Q: What does DFT (r2SCAN) give for FeCo₃B₄ (Pm)?
A: The bulk elastic modulus is 294 GPa.

Q: What does hybrid DFT (HSE06) give for Ca₂AsI (R3̄m)?
A: The theoretical smallest direct gap is 2.56 eV.

Task: estimate the hybrid DFT (HSE06) result for AgPF₆ (Fm3̄m).
Answer: theoretical smallest direct gap 5.47 eV

Q: What does DFT (r2SCAN) give for Pb2MgWO6 (Fm-3m)?
A: The bulk elastic modulus is 147 GPa.

Q: What does DFT (r2SCAN) give for RhPdSn (Pnma)?
A: The formation enthalpy is -0.5 eV per atom.

Q: What does r²SCAN+rVV10 give for CdZn₂O₃ (Imm2) (gap: HSE06, wavelength: 589, thickness: 500)?
A: The theoretical Kane energy E_P of the lowest direct interband transition is 4.20 eV.

Q: What does r²SCAN+rVV10 give for zincblende BP?
A: The bulk elastic modulus is 171 GPa.
Measurements on it find a bulk modulus of 174 GPa (diamond-like).

Task: estimate the DFT (PBEsol) result for Pr₂Mn₃CoGe₄ (P4̄m2).
Answer: formation enthalpy -0.5 eV per atom

Task: estimate the r²SCAN+U result for VP₂O₇ (P2₁).
Answer: bulk elastic modulus 71 GPa

Q: What does DFT (r2SCAN) give for Mn₄N₃ (P4/mmm)?
A: The net spin moment is 0.1 μB/atom.

Q: What does r²SCAN+rVV10 give for BaCu3S3 (Pnma)?
A: The ρ is 5.13 g/cm³, the energy above the lowest-energy combination of other phases is 52 meV atom⁻¹, the E_coh is 4.27 eV per atom and the N(E_F) is 0.51 per eV per atom.

Q: What does DFT (r2SCAN) give for a (001)-oriented Ruddlesden-Popper Ba₂SnO₄ surface?
A: The specific surface energy is 0.6 J m⁻².

Q: What does r²SCAN, Reuss's bound at 300 K give for ScAuGe (P6₃mc)?
A: The r2SCAN Reuss-averaged bulk modulus at 300 K is 103.7 GPa.

Q: What does hybrid DFT (HSE06) give for AlVO₄ (P1̄)?
A: The theoretical E_gap is 4.8 eV.

Task: estimate the DFT (r2SCAN) result for K₂LiMnH₆ (Fm3̄m).
Answer: formation enthalpy -0.2 eV per atom

Task: estimate the r²SCAN+rVV10 result for NaPrTe₂ (R3̄m).
Answer: shear modulus μ 20 GPa and Young's modulus E 49 GPa

Task: estimate the the RPA on formation and cohesion (on r²SCAN's orbitals) result for CoAsS (Pmn2₁).
Answer: RPA atomization energy per atom 3.76 eV per atom

Task: estimate the DFT (r2SCAN) result for Ba₂PaBi₃ (Fddd).
Answer: cell volume per atom 40 Å^3/atom

Q: What does DFT (r2SCAN) give for ordered ScTe₀.₅Se₀.₅ (R3m)?
A: The formation enthalpy is -1.6 eV per atom.

Task: estimate the DFT (r2SCAN) result for MgCoNi (Amm2).
Answer: cell volume per atom 13 Å^3/atom

Q: What does DFT (r2SCAN) give for Zr₅CuBi₃ (P6₃/mcm)?
A: The cell volume per atom is 22 Å^3/atom.
As measured, it has a volume of 22.81 Å³/atom (293 K, diffraction).

Q: What does DFT (r2SCAN) give for Mn₂ZnN (Cmcm)?
A: The cell volume per atom is 12 Å^3/atom.

Q: What does DFT (r2SCAN) give for the (100) surface of Ga8O5(BO4)(BO3)3 (Cm) (remark: may be polar)?
A: The specific surface energy is 0.9 J m⁻².

Task: estimate the PBEsol+DMFT at 600 K result for MnCu₅ (C2/m) (double counting: following, bands: pbesol, kelvin: 600).
Answer: minimum of the magnetic-ion character at the VBM and at the CBM (DMFT, 0 if gapless or if the gap is set by a wide band) 0.00 %